Computed values

* MnZrSr2O6 in Fm-3m: hybrid DFT (HSE06) (remark: not the ground state; without LO-TO splitting) ω_max(Γ) 846 cm⁻¹
* BaCaZn2Sn2 in P-3m1: DFT-PBEsol (remark: without LO-TO splitting) ω_max(Γ) 194 cm⁻¹
* GeC in R-3m: DFT-PBEsol (remark: without LO-TO splitting) ω_max(Γ) 951 cm⁻¹
* In3Al2P5 in I-4m2: DFT (r2SCAN) (remark: without LO-TO splitting) ω_max(Γ) 431 cm⁻¹
* Al3GaInAs5 in R3m: PET-MAD-S 1.6 (machine-learned potential) (remark: without LO-TO splitting) ω_max(Γ) 384 cm⁻¹
* Tl2Al2OSe3 in P3m1: DFT (r2SCAN) (remark: without LO-TO splitting) ω_max(Γ) 434 cm⁻¹
* HfSiO4 in I41/amd, +1.5% uniaxial strain along [001]: hybrid DFT (HSE06) (remark: without LO-TO splitting) ω_max(Γ) 1016 cm⁻¹; vs experiment: unstrained HfSiO4 (I41/amd): highest zone-centre phonon = 1022 cm⁻¹ (powder, Raman spectroscopy)
* Ga6AuLa in P4/mmm, at p = 20 GPa: HSE12s (remark: without LO-TO splitting) ω_max(Γ) 326 cm⁻¹
* AgZnCaBa in Amm2: DFT-PBEsol (remark: without LO-TO splitting) ω_max(Γ) 149 cm⁻¹
* Cd2CaRb2O4 in C2/m: DFT-PBEsol (remark: without LO-TO splitting) ω_max(Γ) 500 cm⁻¹
* In2Sr2PAs in P-6m2: PET-OMat-S (machine-learned potential) (remark: without LO-TO splitting) ω_max(Γ) 186 cm⁻¹
* SrBaRbO6I in R3: r²SCAN+D3(BJ) (remark: doubtful; without LO-TO splitting) ω_max(Γ) 705 cm⁻¹
* ZrSnNa2Se4 in P2/m: DFT (LDA) (remark: without LO-TO splitting) ω_max(Γ) 229 cm⁻¹
* AlIn3Sb2As2 in R3m, +1.2% equibiaxial strain in (0001): DFT (r2SCAN) (remark: without LO-TO splitting) ω_max(Γ) 345 cm⁻¹
* CsKNaSb in P-3m1, -4.5% uniaxial strain along [11-20], other dimensions held: DFT-PBEsol (remark: without LO-TO splitting) ω_max(Γ) 170 cm⁻¹
* Zn3Au2Ni in P4/mmm: DFT-PBEsol (remark: without LO-TO splitting) ω_max(Γ) 219 cm⁻¹
* rhombohedral GaLaO3 in R-3c, +1.2% equibiaxial strain in (0001): DFT (r2SCAN) (remark: without LO-TO splitting) ω_max(Γ) 694 cm⁻¹
* Cd2Tl3Cl7 in I4/mmm: optB88-vdW (remark: without LO-TO splitting) ω_max(Γ) 253 cm⁻¹
* Au2CuAl in P4/mmm: DFT (LDA) (remark: without LO-TO splitting) ω_max(Γ) 228 cm⁻¹
* GaAl3BAs5 in R3m, -2.25% biaxial strain in the (0001) plane: PET-OMat-S (machine-learned potential) (remark: without LO-TO splitting) ω_max(Γ) 627 cm⁻¹
* GaAl3S4Se2 in Cm: DFT (r2SCAN) (remark: without LO-TO splitting) ω_max(Γ) 491 cm⁻¹
* Al5Ti3 in Pmmm: DFT-PBEsol (remark: without LO-TO splitting) ω_max(Γ) 359 cm⁻¹
* In2Sc3Y2N7 in R3m, -4.5% equibiaxial strain in (0001), other strain components zero: PET-OMat-S (machine-learned potential) (remark: without LO-TO splitting) ω_max(Γ) 660 cm⁻¹
* ZnIrTaMg in F-43m: BLYP (remark: without LO-TO splitting) ω_max(Γ) 305 cm⁻¹